Na2CuPS4 in No. 121; HSEsol; lowest zone-center optical phonon frequency (negative if imaginary): 71.15 cm^-1
CaLaCd2Si2 (calcium lanthanum cadmium silicide) in No. 44; HSE06 (remark: doubtful: the cell and its end members may not have kept one structure); enthalpy of mixing ΔH_mix from the P63/mmc end members LaCdSi and CaCdSi: 27.15 meV atom⁻¹
ordered GeS0.2Te0.8 in No. 12; SevenNet-l3i5 (machine-learned potential); volume per atom: 26 Å³ per atom
RhCuGa2 in I-4m2, on the lattice of CoCuGa2; GGA-PBEsol; DOS near EF (about ±0.2 eV): 0.226 states/eV per atom; average Fermi velocity: 8.282 10⁵ m/s
K2IClF2 in No. 107; LDA; max. Γ phonon freq. (computed cell): 366.6 cm^-1
MoB3 (molybdenum boride) in No. 166; HSE12s; lowest zone-center optical phonon frequency (negative if imaginary): 269.7 cm^-1
Mn2GaC (manganese gallium carbide) in No. 12; LDA; DOS near EF (about ±0.2 eV): 0.883 states/eV per atom; average Fermi velocity: 2.201 10⁵ m/s; spin polarisation near the Fermi level: -42.56 %; highest spin moment of any atom: 1.823 μ_B; vs measured: Mn2GaC (P63/mmc): ordered moment 1.51 μB (film, 150 nm, for Mn, 300 K, neutron diffraction)
w-BAs, (10-10) biaxial strain, ε = +1%; PET-OMat-S (machine-learned potential); elastic strain energy: 2.774 meV atom⁻¹; mean biaxial stress (tension positive): 3.139 GPa
hexagonal WSi2; MS-PBEl; volume per atom: 13 Å³ per atom; vs measured: WSi2 (I4/mmm): volume 13.48 Å³/atom (diffraction)
Sc2InAlN4 (scandium indium aluminum nitride) in No. 12; r2SCANh; computed smallest direct gap: 2.900 eV
intermetallic PdZn in No. 198; GGA-PBEsol; electron-phonon coupling strength λ: 0.369; electronic mean free path ℓ at 300 K: 8.243 nm
Bi2O2S in No. 164; r²SCAN; lowest zone-center optical phonon frequency (negative if imaginary): 66.84 cm^-1
intermetallic MoIr2Ga in No. 123; r²SCAN; DOS near EF (about ±0.2 eV): 0.383 states/eV per atom; average Fermi velocity: 6.059 10⁵ m/s; Drude plasma energy ħω_p averaged over directions: 5.891 eV; Drude ħω_p (ab-plane component): 5.832 eV; ωp ∥ c: 6.009 eV; orientationally averaged ρλ figure of merit: 12.27 10⁻¹⁶ Ω m²
Rb2SCl6 in No. 225, -0.5% strain applied along the [111] axis; HSE06+BSE; binding energy Eb of the lowest-energy direct exciton: 1.008 eV; lowest optically allowed excitonic transition energy: 2.415 eV
VZn3 in P63/mmc; LDA+SOC; magnetization M: 0.2 μB/atom
K2ScSbTeS3 in No. 6; GGA-PBEsol; bulk modulus K: 39 GPa